First-principles data

| Compound | Symmetry | lab value | Method | Remark | Theoretical band gap [eV] |
|---|---|---|---|---|---|
| AgScS2 | R-3m | - | r²SCAN | - | 1.71 |
| ZnNb4Se8 | F-43m | - | r²SCAN+rVV10 | - | 0.27 |
| Ge5 P12 Se5 | Pm | - | HSE06 | - | 0.72 |
| Fe4 Nb2 Sn1 Zn1 | R-3m | - | HSE06 | - | 0.00 |
| Gd2 O2 Sb1 | Cmce | - | HSE06 | - | 0.65 |
| ordered SnTe0.25Se1.75 | R3m | - | HSE06 | - | 0.62 |
| beta′-MoO3 | P21/c | MoO3 (α): band gap 3.0 eV (approximate, reported values vary from 2.7 to 3.2 eV) | r²SCAN+U | - | 2.04 |
| magnesium thiogallate (MgGa2S4) | Fd-3m | - | DD-RSH-CAM with spin-orbit coupling | - | 2.86 |
| Sb2Te3 | C2/m | Sb2Te3 (R-3m): band gap 0.28 eV | r²SCAN+rVV10 | - | 0.36 |
| K1 Nb1 Te2 | P31m | - | HSE06 | - | 1.04 |
| Na2BiSbSe4 | Cm | - | G0W0 with spin-orbit coupling | - | 1.12 |
| Al4 F24 K1 Na11 | R3 | - | r²SCAN | - | 7.74 |
| NdLuSc2O6 | P21/m | - | DD-RSH-CAM | 4f levels left out | 7.44 |
| Mn1 O4 Zn3 | Pmn2_1 | - | r²SCAN+U | - | 0.55 |
| Bi2 F9 O6 Y5 | C2 | - | HSE06 | - | 4.80 |
| zinc diarsenide (ZnAs2) | Pna2_1 | ZnAs2 (P21/c): band gap 0.92 eV | r²SCANh | - | 1.75 |
| Co4 Sb9 Sn3 Y1 | R3 | - | HSE06 | - | 0.23 |
| As8 Ge4 Mg3 Zn1 | P-4 | - | r²SCAN+rVV10 | - | 1.00 |
| Cs1 Cu1 O1 | P-3m1 | - | r²SCAN+U | - | 1.72 |
| Al6 Ge5 | R-3c | - | HSE06 | - | 0.83 |
| B8 Ba4 Cl3 Na1 O18 Sc2 | P4_2nm | - | r²SCAN | - | 4.96 |
| Co3 Cu1 Ni3 Si14 | R3 | - | r²SCAN | - | 0.00 |
| thorium(IV) nitride (Th3N4) | I-43d | Th3N4 (R-3m): band gap 1.7 eV | r²SCAN | - | 2.16 |
| Fe1 Zn3 | Pmmn | - | r²SCAN | - | 0.00 |
| SrCuTeF | P4/nmm | - | HSE06 | - | 2.54 |
| K1 La1 S3 Tl2 | P2_1/m | - | DD-RSH-CAM with spin-orbit coupling | - | 2.48 |
| Al1 In2 Sb3 | I-4m2 | - | r²SCAN+rVV10 | - | 0.67 |
| Li3B5O8(OH)2 | P41212 | - | HSE06 | - | 7.88 |
| H1 Mn2 S1 | Cmcm | - | r²SCAN | - | 0.00 |
| Dy1 K1 S2 | R-3m | - | HSE06 | 4f levels left out | 3.25 |
| Ag8 F6 S1 | R-3 | - | HSE06 | - | 1.09 |
| potassium fluoride (KF) | P6_3/mmc | KF (Fm-3m): band gap 11.0 eV | HSE06 | - | 8.20 |